First-principles data

Formula  Space group  Method  V/N [Å³/atom]  experimental value
Ta₄Nb₃Te₁₄  #143  r2SCAN+rVV10  27.6  -
Fe₃B₂  #127  DFT (r2SCAN)  8.8  -
KCa₂₃BiZr₃O₃₂  #38  r2SCAN0  14.6  -
2H-molybdenum disulphide  #194  r2SCAN+D4  18.2  volume 17.86 Å³/atom (diffraction)
Sc₂SnO  #152  DFT (r2SCAN)  20.9  -
In₃RhS₆  #43  rev-vdW-DF2  21.7  -
AgAu₆Sc₇O₁₄  #176  DFT (r2SCAN)  13.8  -
NaSr₄SnSe₂S₂  #59  DFT (r2SCAN)  29.6  -
Ta₂C (tantalum hemicarbide)  #164  DFT (PBEsol)  13.7  -
NaNbMo₃Se₆S₂  #194  r2SCAN+rVV10  22.4  -
La₇Tl  #225  DFT (r2SCAN)  34.1  -
NaAgAu₂Ti₂O₆  #12  DFT (r2SCAN)  12.9  -
Mn₅Ga₂Ge  #123  DFT (r2SCAN)  14.4  -
HfSiAs  #129  DFT (r2SCAN)  17.6  -
Rh4PtCu4Zn7Ge2  P4/mmm  DFT (r2SCAN)  13.2  -
Sc₂Zr₂GeSi₂Se  #63  DFT (r2SCAN)  18.6  -
Pt₃Ag₃Ga  #187  DFT (r2SCAN)  16.9  -
KS₆  #1  r2SCAN+rVV10  27.4  -
Ca₂ScSbN₄  #13  r2SCAN+rVV10  12.8  -
CuGePSe  Pca21  DFT (r2SCAN)  20.3  -
Ni₄O₃  #123  DFT (r2SCAN)  9.3  -
wurtzite GaN  P63mc  DFT (r2SCAN)  11.4  volume 11.52 Å³/atom (diffraction)
Fe₃Co₄Ge  #123  DFT (r2SCAN)  11.6  -
Ti₃WC₄  #194  DFT (r2SCAN)  10.1  -